Simulation summary

| formula | symmetry | case | functional | remark | result | measured |
|---|---|---|---|---|---|---|
| monoclinic AlAuB7Ir3 | #6 | - | PET-OMat-S (machine-learned potential) | - | GH 35.31 GPa; Young's modulus (Voigt–Reuss–Hill average) 100.4 GPa | - |
| orthorhombic ordered Sn0.5Si0.5O2 | #65 | (010) in-plane biaxial strain of +0.75% | PBEsol | - | static dielectric constant κ 13.2 | - |
| trigonal B2Cl8Mg | #164 | - | PBE+D3(BJ) | - | average volume per atom 24.6 Å³ per atom | - |
| monoclinic O5TaV | #10 | P = 2.5 GPa | vdW-DF-cx | - | calculated band gap Eg 0.55 eV | - |
| orthorhombic Mo2N3Zr | #71 | - | PET-OMat-S (machine-learned potential) | - | min. optical phonon freq. at Γ (imag. as negative) -195.8 cm-1 | - |
| InGa2PAs2 | P3m1 | -3.6% uniaxial strain along [1-100], other dimensions held | GFN1-xTB (tight binding) | - | energy relative to the unstrained structure 10.25 meV atom⁻¹; longitudinal stress in uniaxial tension (+) or compression (−) -3.863 GPa | - |
| rutile hafnium dioxide | - | (001) in-plane biaxial strain of +3% | PBE | - | energy relative to the unstrained structure 23.83 meV atom⁻¹; mean biaxial stress (tension positive) 9.597 GPa | - |
| hexagonal FeS4Ta | #187 | P = 0.5 GPa | rev-vdW-DF2 | - | length of lattice vector a 3.241 Å; c-axis lattice parameter 11.56 Å; density ρ 5.765 g/cm^3; mean NN distance 2.374 Å; mean Fe-site bond distance (CN = 6) 2.289 Å | - |
| Sn2CdSe3 | P-3m1 | on the lattice of Sn2GeSe3 | PBE | doubtful | N(E) within ~0.2 eV of EF 0.027 states/eV per atom | - |
| TiSiC2 | R3m | -1.6% uniaxial strain along [0001] | PBEsol | - | length of lattice vector a 3.181 Å; c-axis lattice parameter 15.73 Å; density ρ 3.614 g/cm^3; mean NN distance 1.918 Å; shortest bond length from C to its first coordination sphere 1.884 Å; maximum distance from C to its first-shell neighbors 2.044 Å | - |
| Ge2SbAlTe5 | P3m1 | -2% biaxial strain in the (0001) plane | rev-vdW-DF2 | - | length of lattice vector a 4.100 Å; c-axis lattice parameter 17.19 Å; density ρ 6.186 g/cm^3; mean NN distance 2.889 Å; shortest bond length from Te to its first coordination sphere 2.760 Å; maximum distance from Te to its first-shell neighbors 3.216 Å | - |
| In2Al3P5 | Imm2 | - | PBEsol | without LO-TO splitting | highest Γ-point phonon frequency 438 cm-1 | - |
| trigonal ordered Cd0.5Hg0.5S | #156 | - | LDA | doubtful: the gap is so narrow that the bands may be crossed or inverted | calculated band gap Eg 0.05 eV | - |
| rhombohedral ordered K0.5Na0.5F | #166 | - | PBE | without LO-TO splitting | highest Γ-point phonon frequency 274 cm-1 | - |
| monoclinic RuS2SeTi2 | #5 | - | PBEsol | - | heat of formation -0.97 eV/atom | - |
| orthorhombic Ga2InN4Y | #47 | P = 5 GPa | PBEsol | doubtful | N(E) within ~0.2 eV of EF 0.116 states/eV per atom | - |
| cubic RuSc | #221 | constrained to the ScPt lattice | PBE | - | incompressibility 99 GPa | - |
| CaAgAs | P63/mmc | - | r²SCAN | - | heat of formation -0.86 eV/atom | - |
| monoclinic ordered AlP0.25Sb0.75 | #8 | constrained to the Ga4PSb3 lattice | PBEsol | - | mean NN distance 2.510 Å; mean Al-site bond distance (CN = 4) 2.579 Å | - |
| ZnSnN2 | R3m | - | PBEsol | - | length of lattice vector a 3.383 Å; c-axis lattice parameter 16.38 Å; density ρ 6.509 g/cm^3; mean NN distance 2.039 Å; shortest bond length from Zn to its first coordination sphere 2.025 Å; maximum distance from Zn to its first-shell neighbors 2.091 Å | - |
| WMo3SeTe7 | - | sheet, +0.5% biaxial strain in its plane | PBEsol | - | N(E) within ~0.2 eV of EF 0.294 states/eV per atom; energy relative to the unstrained structure 0.426 meV atom⁻¹; avg. in-plane σ2D (tension > 0) 1.029 N/m | - |
| orthorhombic O8SnZr3 | #71 | - | r²SCAN | - | calculated band gap Eg 3.22 eV | - |
| LiAgTaNbO6 | R3 | - | PBEsol | - | density ρ 7.060 g/cm^3; mean NN distance 1.978 Å; length of lattice vector a 5.335 Å; c-axis lattice parameter 13.88 Å; mean Ag-site bond distance (CN = 6) 2.506 Å | - |
| cubic ordered Al0.25Ga0.75P | #215 | (001) in-plane biaxial strain of +3% | PET-OMAD-S (machine-learned potential) | without LO-TO splitting | highest Γ-point phonon frequency 405 cm-1 | - |
| trigonal MoN2Zr | #164 | P = 5 GPa | PBE+SOC | doubtful | N(E) within ~0.2 eV of EF 0.308 states/eV per atom | - |
| ZnO (zinc(II) oxide) | - | - | PBE | doubtful | static dielectric constant κ 11.0 | static permittivity 8.84 (compressional-mode transducer orientation) |
| marcasite iron disulphide | - | - | PBEsol | - | average volume per atom 13.0 Å³ per atom | volume 13.61 Å³/atom (diffraction) |
| CsLuHf2O6 | Amm2 | at 1.5 GPa | revTPSS | - | conduction-band effective mass 1.01 m0 | - |
| CuZr | Cm | -1.5% biaxial strain in the (010) plane | PBEsol | - | average volume per atom 16.6 Å³ per atom | - |
| orthorhombic Ge3Pd3TaTi2 | #38 | (100) in-plane biaxial strain of +3% | r²SCAN | - | N(E) within ~0.2 eV of EF 0.529 states/eV per atom; energy relative to the unstrained structure 18.40 meV atom⁻¹; mean biaxial stress (tension positive) 5.572 GPa | - |
| tetragonal N4NbTi3 | #123 | +1.2% axial strain in the [110] direction | PBE | doubtful | energy relative to the unstrained structure 2.282 meV atom⁻¹ | - |
| γ-titanium monoaluminide | #123 | (100) in-plane biaxial strain of +1.2% | PBE | - | N(E) within ~0.2 eV of EF 0.915 states/eV per atom; mean Fermi speed 3.673 10⁵ m/s; energy relative to the unstrained structure 2.627 meV atom⁻¹; mean biaxial stress (tension positive) 2.515 GPa | - |